HSE gives CsMgBeBr5 (space group P1) (in the unit cell of CsMgBeCl5) a mean distance to the nearest neighbour of 2.409 Å and a mean distance from the Br site to its first shell of neighbours of 2.224 Å.
SOGGA11 gives InGaZnO4 (space group R3m) (-0.5% biaxial strain in the (10-10) plane) an energy relative to the unstrained cell of 0.536 meV/atom and a mean in-plane stress, positive in tension of -1.076 GPa.
GGA-PBEsol predicts that Cs2Na3LiF6 (space group C2) has an electron effective mass of 0.52 m_e.
HSE gives CsKBe2Br6 (space group Cm) (+1.5% biaxial strain in the (100) plane) a calculated smallest direct gap of 5.712 eV.
mBEEF gives Ti4NiPd (space group P4/mmm) a formation energy of -0.4 eV/atom.
HSE predicts that TaRhAgCu (space group F-43m) (remark: without LO-TO splitting) has a highest zone-center phonon of 186 cm-1.
r²SCAN predicts that FeIn2Si (space group P63/mmc) (remark: doubtful: it relaxed to a cell whose proportions differ from the given one's by over 8%; without LO-TO splitting) has a highest zone-center phonon of 354 cm-1.
MACE-MPA-0 (machine-learned potential) predicts that RhIr (space group P-3m1) has a volume of 14 Å³/atom.
r2SCAN+D3(BJ) predicts that CuRhF4 (space group Cmmm) has a volume of 12 Å³/atom.
r2SCAN+D4 predicts that Cu6InAl (space group P-6m2) has a calculated band gap of 0.0 eV.
HSE gives zincblende BeS ([110] axis strained uniaxially by +1%) a calculated smallest direct gap of 6.821 eV.
TM predicts that Hf3ZrO8 (space group P-4m2) has a volume of 11 Å³/atom.
optB88-vdW gives HfTe2 (space group P63mc) (+2% biaxial strain in the (0001) plane) a density of states within about 0.2 eV of the Fermi level of 0.173 states/eV per atom, an energy relative to the unstrained cell of 7.112 meV/atom and a mean in-plane stress, positive in tension of 1.733 GPa.
r²SCAN predicts that Si5C2Ge3 (space group R3m) (at p = 8 GPa) has a change in volume of -6.782 %.
AM05 gives InGaB2N4 (space group Amm2) a volume of 9 Å³/atom.
r²SCAN gives CsRbO2 (space group C2221) a density of 4.293 g/cm³, a mean distance to the nearest neighbour of 2.183 Å, a lattice constant a of 7.327 Å, a lattice constant b of 7.525 Å, a lattice constant c of 7.026 Å and a mean distance from Cs to its 6 nearest neighbours of 2.961 Å.
HSE gives V (space group Im-3m) ([111] axis strained uniaxially by -0.75%) a calculated band gap of 0.0 eV. When unstrained V (Im-3m) is measured, the band gap is 0 eV (a metal, no gap).
GGA-PBEsol predicts that Ti2VNi (space group P4/mmm) has a formation energy of -0.2 eV/atom.
PBEsol+D3(BJ) gives Si4C3Ge (space group P-43m) (remark: doubtful: the k-mesh, or the interpolation on it, may be too coarse) a density of states within about 0.2 eV of the Fermi level of 0.152 states/eV per atom.
PBEsol+D4 predicts that In2Al2PAs3 (space group P-4m2) ((110) plane strained biaxially by -1%) (remark: without LO-TO splitting) has a highest zone-center phonon of 373 cm-1.
GGA-PBEsol predicts that Rb2HgTe (space group Fm-3m) (remark: without LO-TO splitting) has a highest zone-center phonon of 83 cm-1.
PET-MAD-S 1.6 (machine-learned potential) predicts that PbZn4S4Te (space group R3m) (in the unit cell of CdZn4S4Te) has a lowest optical phonon at the zone centre (negative if imaginary) of -32.96 cm⁻¹.
LDA (VWN) predicts that YCuIn (space group P63/mmc) (in the unit cell of ScCuIn) has a calculated band gap of 0.0 eV.
PET-OMAD-S (machine-learned potential) predicts that Sn2GeSi (space group R3m) ((0001) plane strained biaxially by +3%) has a volume of 29 Å³/atom.
HSE gives SrMgCu2Si2 (space group P-3m1) a formation energy of -0.3 eV/atom.
r²SCAN gives LaLuY2O6 (space group Pm) (+0.5% uniaxial strain along [100]) a lowest optical phonon at the zone centre (negative if imaginary) of 81.39 cm⁻¹, a mean electronic relative permittivity of 4.237 and a long-wavelength refractive index (mean over directions) of 2.058.
r²SCAN gives MgB2GeO6 (space group R-3) a formation energy of -2.5 eV/atom.
HSE gives NaZr2BiTe2 (space group R-3m) a density of states within about 0.2 eV of the Fermi level of 0.311 states/eV per atom.
GGA-PBEsol predicts that V6IrNi (space group Pm-3) (remark: doubtful: two programs disagree under PBEsol; without LO-TO splitting) has a highest zone-center phonon of 330 cm-1.
HSE gives KNaO (space group Cmce) a calculated band gap of 2.5 eV.
HSE gives InB2P2Sb (space group P3m1) a volume of 18 Å³/atom.
GGA-PBEsol predicts that Ca4NPTe (space group Cmcm) has an electron effective mass of 0.31 m_e.